DFT-r2SCAN gives ErNiSn (space group Pnma) a bulk elastic modulus of 102 GPa. DFT-r2SCAN predicts that Ba$_{2}$SrMoO$_{6}$ (space group P2$_{1}$/c, #14) has a bulk elastic modulus of 111 GPa. DFT-r2SCAN predicts that HfZrTi$_{10}$ (space group P$\bar{6}$m2, #187) has a bulk elastic modulus of 112 GPa. r²SCAN+rVV10 gives D8m Mo$_{5}$Si$_{3}$ a bulk elastic modulus of 261 GPa. Experiment gives Mo5Si3 (I4/mcm) a bulk modulus of 242 GPa (single crystal, average of single-crystal elastic constants). DFT-r2SCAN gives NaSi$_{3}$BO$_{8}$ (space group P$\bar{1}$, #2) a bulk elastic modulus of 76 GPa. As measured, it has a bulk modulus of 69.8 GPa (triclinic feldspar, B ordered in T1o, single crystal, 300 K, high-pressure single-crystal X-ray diffraction). r²SCAN+rVV10 gives Sc$_{2}$Se$_{3}$ (space group Pnma, #62) a bulk elastic modulus of 70 GPa. DFT-r2SCAN predicts that AuCu3-type ScIn$_{3}$ has a bulk elastic modulus of 65 GPa. r²SCAN+rVV10 predicts that Li$_{2}$SnTeO$_{6}$ (space group Pnn2, #34) has a bulk elastic modulus of 114 GPa.